Calculated properties

formula, space group, measured, method, B_0 [GPa]
cadmium telluride, -, bulk modulus 42.1 GPa, bond-order (force field), 37
BeZnSTe, "Cm, #8", -, PBEsol, 68
cubic perovskite calcium stannate, "Pm-3m, #221", "CaSnO3 (Pnma): bulk modulus 162.6 GPa (single crystal, single-crystal X-ray diffraction under pressure)", r²SCAN+D3(BJ), 178
MgCd₃S₂Se₂, "Cm, #8", -, PET-OMat-S (machine-learned potential), 49
Hg3Zn3TeS2Se3, P31m, -, PET-OMAD-S+D3(BJ) (machine-learned potential), 61
In3Ga3AsSb5, Cm, -, PET-OMat-S (machine-learned potential), 41
ErTlSeTe, "R3m, #160", -, MACE-MPA-0 (machine-learned potential), 34
ScBiSb₂Te₆, "Cm, #8", -, PET-OMAD-S+D3(BJ) (machine-learned potential), 44